Task: estimate the LC-ωPBE result for scandium(III) oxide (space group P63/mmc).
Answer: computed E_g^dir 10.43 eV, Voigt–Reuss–Hill shear modulus 76.81 GPa, modulus of elasticity (Hill average) 202.1 GPa, c11 303.7 GPa, c12 186.2 GPa and c13 105.5 GPa
Measurements on Sc2O3 (Ia-3) find a band gap of 5.7 eV, a shear modulus of 90.5 GPa (on a polycrystal) and a Young's modulus of 228 GPa (polycrystal, 99.8% dense, ultrasonic pulse-echo).

Task: estimate the HSE03 result for Ag2CdSiS3Te (space group Cm) (biaxial ε_∥ = +1.6%, (001) plane).
Answer: computed E_g^dir 1.475 eV

Task: estimate the GW (G0W0@r2SCAN) result for CaK2I4 (space group C2/m).
Answer: computed E_g^dir 6.245 eV

Q: What does LDA give for Al6Se5S (space group P3m1) (under biaxial strain of +3% in the (0001) plane, other dimensions fixed)?
A: The computed E_g^dir is 1.440 eV.

Task: estimate the r2SCAN result for epsilon-indium sulphide (ε_[0001] = +1.5%, uniaxial).
Answer: computed E_g^dir 1.150 eV
When unstrained In2S3 (β, tetragonal, spinel type, I41/amd) is measured, the smallest direct gap is 2.03 eV.

Task: estimate the HSE06 result for Cu2CdSiTe4 (space group Ama2) (applied [100]–[010] shear of +6.75%).
Answer: computed E_g^dir 1.197 eV, orientationally averaged effective hole mass (harmonic average) 0.267 m_0, strain energy 6.185 meV/atom and shear stress 1.032 GPa

Q: What does DD-r2SCANH give for CH7N7O4 (space group Pc) (at 1 GPa)?
A: The computed E_g^dir is 5.684 eV.

Q: What does HSE12 give for lanthanum aluminum oxide (space group Imma) (lattice parameters set to LaVO3 values)?
A: The computed E_g^dir is 5.761 eV.
As measured, unstrained LaAlO3 (R-3c) has a band gap of 5.6 eV (single crystal, optical measurement).

Q: What does r2SCAN+D3(BJ) give for C10H12N4O5S (space group P1)?
A: The computed E_g^dir is 3.510 eV.

Q: What does HSE06+D3(BJ) give for C3H3P7S3 (space group P-1)?
A: The computed E_g^dir is 0.437 eV.

Q: What does GW (G0W0@LDA) give for RbKBrI (space group P4/mmm) (biaxial ε_∥ = +1.6%, (110) plane)?
A: The computed E_g^dir is 6.297 eV.

Task: estimate the HSE06 result for Cd2TeSO8 (space group P-4m2) (lattice parameters set to Mg2TeSO8 values).
Answer: computed E_g^dir 5.269 eV